| Formula | Symmetry | System | Theory | Remark | Calculated band-gap energy [eV] | observed |
|---|---|---|---|---|---|---|
| MgSn3O4 | P4mm | - | rev-vdW-DF2 | - | 1.2 | - |
| TaVSi | P-62m | - | GGA-PBEsol | - | 0.0 | - |
| TlInB2O6 | R-3 | biaxial ε∥ = -1%, (11-20) plane | r²SCAN | - | 2.2 | - |
| C28H22O2S4 | P21/c | P = 1 GPa | DFT-LDA | doubtful: the cell isn't fully relaxed | 1.0 | - |
| Cu3AgAl3 | P1 | P1 site ordering, fraction of unlike pairs = 50% | r2SCAN+SOC | - | 0.0 | - |
| Sr4GaSi3 | Pmm2 | uniaxially strained by +0.5% along [001] | WC | - | 0.0 | - |
| LiCuGa2Se2S2 | C2 | - | M11 | - | 7.2 | - |
| GaBP2 | P-4m2 | on the lattice of GaBAs2 | GW (G₀W₀@HSE06) | - | 1.9 | - |
| LuLiSn2 | P4/nmm | - | GGA-PBEsol | - | 0.0 | - |
| Sr3Al2O6 | I4/mmm | ε_biax = +2.4% in the (100) plane, all other strains zero | LAK | - | 2.6 | unstrained Sr3Al2O6 (Pa-3): band gap = 6.3 eV |
| Sc2S2Te | Immm | +3% biaxial strain in the (001) plane | HSE | - | 1.8 | - |
| WO3 | Pbcn | uniaxially strained by +1.2% along [001] | HSE | - | 2.8 | unstrained WO3 (phase not stated): band gap = 2.8 eV (indirect, approximate) |
| Co4Ni4N | I4/mmm | +3.6% uniaxial strain along [001] | HSE | - | 0.0 | - |
| Nb4Ir4Ga2BiSb | I-4 | +4.5% shear strain between [110] and [001] | r²SCAN | - | 0.6 | - |
| Ir5Ni3 | I-4m2 | biaxial ε∥ = -0.8%, (001) plane | TM | - | 0.0 | - |
| MgKCl3 | R-3 | - | HSE | - | 6.7 | - |
| WInO4 | P-3m1 | -2% biaxial strain in the (10-10) plane | r2SCANh | - | 4.8 | - |
| SrZnO2 | P4/mmm | - | optB88-vdW | - | 0.0 | SrZnO2 (Pnma): band gap = 3.95 eV (nanostructure, optical absorption edge) |
| B4P3As | P3m1 | +3.6% shear deformation between [11-20] and [1-100] | evGW0@r2SCAN | - | 1.2 | - |
| Rb2CaSe2O8 | R-3m | - | evGW0@r2SCAN | - | 7.8 | - |
| enargite Cu3AsS4 | - | - | HSE | - | 0.8 | band gap = 1.24 eV |
| Y2C electride | - | - | HSEsol | - | 0.0 | band gap = 0 eV (metallic, no gap) |
| orthorhombic WSnO4 | - | +4.5% shear deformation between [001] and [100] | HSE | - | 2.3 | unstrained WSnO4 (α, orthorhombic, Pnna): band gap = 1.7 eV |
| Sn4SeS3 | Cm | Cm order with 50% unlike pairs | HSE | - | 0.7 | SnS0.75Se0.25 (alloy, orthorhombic, Pnma): smallest direct gap = 1.2 eV (film, UV-Vis transmission) |
| C7H8Se | P21 | P = 2 GPa | HSE06+D3(BJ) | - | 4.0 | - |
| C2H6N10O2 | P-1 | +1% biaxial strain in the (001) plane | r2SCAN+D4 | - | 3.6 | - |
| LuAlO3 | R3m | - | HSE | - | 5.4 | - |
| hanawaltite (Hg7O3Cl2) | - | ε_biax = +2% in the (001) plane, all other strains zero | DSH+SOC | - | 2.2 | - |
| Ba2SrSn2O7 | I4/mmm | P = 5 GPa | BLYP+D3 | - | 2.3 | - |
| C18H8N4O2 | C2/m | at 6 GPa | HSE06+D3 | - | 2.4 | - |
| BaLaS2F | P4/nmm | - | r²SCAN | - | 0.9 | - |
| ZrGaAl2 | P4/mmm | - | HSE | - | 0.0 | - |